DFT results

compound	symmetry	theory	result	experimental value
perovskite lanthanum indate	-	optB88-vdW	lattice constant a 5.995 Å; lattice constant b 8.289 Å; lattice constant c 5.754 Å	a = 5.932, b = 8.214, c = 5.718 Å (powder XRD, on the paper's own axes)
zinc arsenide	P4<sub>2</sub>/nmc, no. 137	vdW-DF3-opt2	lattice constant a 8.369 Å; lattice constant c 11.779 Å	a = 8.32, c = 11.76 Å (Zn3P2 type)
Co2Al5	P63/mmc	DFT (PBEsol)	lattice constant a 7.609 Å; lattice constant c 7.521 Å	a = 7.656, c = 7.593 Å
chalcopyrite zinc silicon phosphide	I-42d, no. 122	DFT (LDA)	lattice constant a 5.306 Å; lattice constant c 10.379 Å	a = 5.4, c = 10.441 Å (chalcopyrite, 298 K)